monoclinic CaY₃Co₂N₆ (space group No. 8)
functional: r²SCAN
E_f: -1.08 eV per atom

monoclinic Na₃Mn₅Si₈O₂₄ (space group No. 12)
functional: r2SCAN+U+rVV10
E_f: -2.71 eV per atom

rhombohedral Er₂Rh₃Ge (space group No. 166)
functional: r²SCAN
E_f: -0.98 eV per atom

tetragonal Mn₂RhZn (space group No. 139)
functional: r²SCAN
E_f: -0.33 eV per atom

orthorhombic K₃AlBi₂ (space group No. 72)
functional: r2SCAN+rVV10
E_f: -0.45 eV per atom

LiBaCuS2 (space group I-4m2)
functional: r²SCAN
E_f: -1.50 eV per atom

orthorhombic Ba₂Bi₂NiO₆ (space group No. 37)
functional: r2SCAN+U
E_f: -1.91 eV per atom

orthorhombic CsBaBr₃ (space group No. 62)
functional: r2SCAN+rVV10
E_f: -2.33 eV per atom

OsTe2 (space group Pnnm)
functional: r2SCAN+rVV10
E_f: -0.15 eV per atom

CaAgF4 (space group I4/mcm)
functional: r²SCAN
E_f: -2.80 eV per atom

rhombohedral KNi₂O₄ (space group No. 166)
functional: r2SCAN+rVV10
E_f: -1.28 eV per atom

tetragonal LaB₄ (space group No. 127)
functional: r²SCAN
E_f: -0.62 eV per atom

TaCo2B4 (space group P42/mmc)
functional: r²SCAN
E_f: -0.47 eV per atom

orthorhombic LiCuGe (space group No. 69)
functional: r²SCAN
E_f: -0.19 eV per atom

tetragonal NaMgH₂ (space group No. 123)
functional: r²SCAN
E_f: -0.12 eV per atom

orthorhombic Ca₂PdGe₂ (space group No. 71)
functional: r²SCAN
E_f: -0.75 eV per atom

hexagonal KAc₃SnS₇ (space group No. 173)
functional: r2SCANh
E_f: -1.92 eV per atom

monoclinic GaAsTe (space group No. 4)
functional: rev-vdW-DF2
E_f: -0.16 eV per atom

tetragonal TlCuS (space group No. 129)
functional: r2SCAN+rVV10
E_f: -0.34 eV per atom
measured: formation enthalpy -88.31 kJ/mol (298 K, EMF of cells with a Cu+ solid electrolyte)

rhombohedral Hf₂CO₂ (space group No. 166)
functional: r2SCAN+rVV10
E_f: -2.53 eV per atom

Pb2Sb2Te5 (space group P-3m1)
functional: r²SCAN
E_f: -0.23 eV per atom

olivine-type NaGdGeO₄
functional: r2SCAN+rVV10
E_f: -2.67 eV per atom

Cs2ZnSi (space group Cmcm)
functional: r²SCAN
E_f: -0.08 eV per atom

MgFe2SiO6 (space group P-1)
functional: GGA-PBE
E_f: -2.00 eV per atom